Task: estimate the GGA-PBE result for AuTlGa [Imma].
Answer: V/N 22.4 Å3/atom

Task: estimate the GGA-PBE result for a (0001) slab of hcp Hf [P63/mmc] (17.7 Å thin film).
Answer: mean NN distance 3.047 Å, slab thickness d between the centres of the outermost atoms 14.95 Å and min. internuclear distance 2.998 Å

Q: What does r2SCAN+D3(BJ)+SOC give for Tl8C4Te2SeS [R3m] (remark: doubtful: it includes the strain energy of another functional's geometry)?
A: The ΔEf is 0.79 eV atom⁻¹.

Task: estimate the GGA-PBEsol result for ordered Sc0.5Al0.5N [P4/mmm].
Answer: V/N 9.9 Å3/atom

Q: What does HSE give for a sheet of GeBiSbTe4 [R3m] (2 layers) (remark: doubtful)?
A: The work function is 4.07 eV.

Task: estimate the GGA-PBE result for ordered Ge1.5Si1.5N4 [P31c].
Answer: compression modulus 191 GPa

Q: What does GGA-PBE give for a neutral Mo-on-Ta antisite defect in MoTaS2Se2 [P-6m2] (24-site supercell, all Δμ = 0 relative to the elemental phases) (remark: doubtful: it includes the strain energy of another functional's geometry)?
A: The defect formation energy is 0.52 eV.

Q: What does GGA-PBEsol give for Al-site Cd in La2ScAlO6 [R-3] (sublattice concentration 1/4)?
A: The total spin moment ms of the cell is 1 μB and the maximum spin magnetic moment on a single atom is 0.141 μB.

Q: What does MACE-MPA-0 (machine-learned potential) give for ZrCoNiSi2 [I-4m2] (remark: without LO-TO splitting)?
A: The maximum zone-center phonon frequency (no LO-TO splitting) is 439 1/cm.

Q: What does PET-OMat-S (machine-learned potential) give for a neutral Zn-site vacancy in ZnSnO3 [R32] (40-site supercell, all Δμ = 0 relative to the elemental phases)?
A: The defect formation energy is 5.46 eV.

Q: What does PBE+D3 give for a (11-20) slab of Li3Sb [P63/mmc] (4.6 Å thin film)?
A: The IP is 3.42 eV.
Experiment gives Li3Sb (α, Na3As type, P63/mmc) an ionisation energy of 3.9 eV (photoemissive threshold).

Task: estimate the PBE+D3(BJ) result for 3R-MoS2.
Answer: a 3.153 Å, unit cell dimension c 17.99 Å, volumetric mass density 5.147 g/cm³, mean NN distance 2.400 Å and average layer spacing d_avg 5.997 Å
When it is measured, a = 3.166 Å (3R-MoS2 type) and the density is 5.0098 g/cm³ (3R, single crystal).

Q: What does GGA-PBEsol give for Pt2Si3 [P63/mmc]?
A: The ΔEf is -0.59 eV atom⁻¹.

Task: estimate the EAM (force field) result for a (0001) slab of Re [P63/mmc] (4.5 Å thin film).
Answer: surface energy 2.22 J m⁻²

Task: estimate the GGA-PBEsol result for the (001) surface of Fe [Fm-3m] (3.4 Å film) (remark: doubtful).
Answer: mean NN distance 2.252 Å, slab thickness d between the centres of the outermost atoms 1.475 Å and min. internuclear distance 2.252 Å

Task: estimate the GGA-PBE result for TlBiSe2 [R-3m].
Answer: ΔEf -0.45 eV atom⁻¹

Task: estimate the r2SCAN0 result for Hg substituting for Ga in Cu2InGaO4 [Pmma] (1 in 4).
Answer: calculated energy gap between occupied and unoccupied states 0.000 eV, total spin moment ms of the cell 1 μB and maximum spin magnetic moment on a single atom 0.205 μB

Task: estimate the GGA-PBE result for a (100) slab of TiSiO4 [Pmn21] (8.4 Å thin film).
Answer: EA 4.11 eV

Task: estimate the PET-OMAD-S+D3(BJ) (machine-learned potential) result for a free-standing 2D crystal of HfSSe [P2/m] (1-layer slab).
Answer: ΔEf -1.35 eV atom⁻¹

Q: What does r²SCAN give for Al6PSb2As3 [Pm]?
A: The volumetric mass density is 3.729 g/cm³, the mean NN distance is 2.474 Å, the a is 7.116 Å, the b-axis lattice constant is 4.109 Å, the unit cell dimension c is 10.07 Å and the conventional unit cell angle β is 90.04 °.

Q: What does r²SCAN give for a neutral Si interstitial in α-ZrSi (Zr-rich environment, 32 atoms per supercell) (remark: doubtful: it includes the strain energy of another functional's geometry)?
A: The defect formation energy is 6.19 eV.

Task: estimate the revPBE result for the (11-20) surface of ZrMoN2 [P-6m2] (3.7 Å film) (remark: doubtful: it includes the strain energy of another functional's geometry).
Answer: surface energy 1.31 J m⁻²

Q: What does GGA-PBE give for a (100) slab of ordered Hf0.5Zr0.5O2 [Pmmn] (5.4 Å thin film)?
A: The calculated direct band gap is 2.634 eV.

Task: estimate the HSE06@PBE result for a (001) slab of orthorhombic SrSnO3 [Pnma] (8.7 Å thin film).
Answer: IP 7.18 eV
As measured, SrSnO3 (Pnma) has an ionisation energy of 7.923 eV (film, 11 nm, in situ UPS).

Task: estimate the HSE result for chalcopyrite CuAlS2 [I-42d].
Answer: calculated energy gap 3.00 eV
In experiments on it, the band gap is 3.5 eV (chalcopyrite).

Q: What does optB86b-vdW give for the (010) surface of MgZnO2 [Pmc21] (11.2 Å film)?
A: The EA is 3.58 eV.

Q: What does HSE06@PBE give for InGaS3 [R32]?
A: The calculated direct band gap is 1.175 eV.
When InGaS3 (P61) is measured, the band gap is 2.73 eV (imaging spectroscopic ellipsometry).

Task: estimate the vdW-DF-C09 result for Mo-site Fe (site 2 of 2) in ZrNbMo2S8 [P3m1] (sublattice concentration 1/6).
Answer: density of states within about 0.4 eV of the Fermi energy 0.392 states/eV per atom, spin polarization near EF 14.83 %, total spin moment ms of the cell 1.604 μB and maximum spin magnetic moment on a single atom 1.167 μB

Q: What does r²SCAN give for a (001) slab of NaO3Br [P213] (6.7 Å thin film)?
A: The slab thickness d between the centres of the outermost atoms is 6.023 Å.

Task: estimate the LDA result for a neutral O vacancy (site 1 of 2) in CuCrOS [Pm] (32-atom cell).
Answer: total spin moment ms of the cell 0.000 μB and maximum spin magnetic moment on a single atom 2.588 μB

Q: What does r²SCAN give for a free-standing 2D crystal of ordered GeI1.25Br0.75 (remark: doubtful)?
A: The EA is 3.70 eV.

Q: What does SevenNet-0 (machine-learned potential) give for a neutral Al-on-Y antisite defect in YScAlN3 [P3m1] (24-site supercell, all Δμ = 0 relative to the elemental phases)?
A: The defect formation energy is 1.28 eV.